VIr₃ (space group Pm3̄m); PBEsol; cell volume per atom 14 Å3/atom [expt.: volume = 13.85 Å³/atom (diffraction)]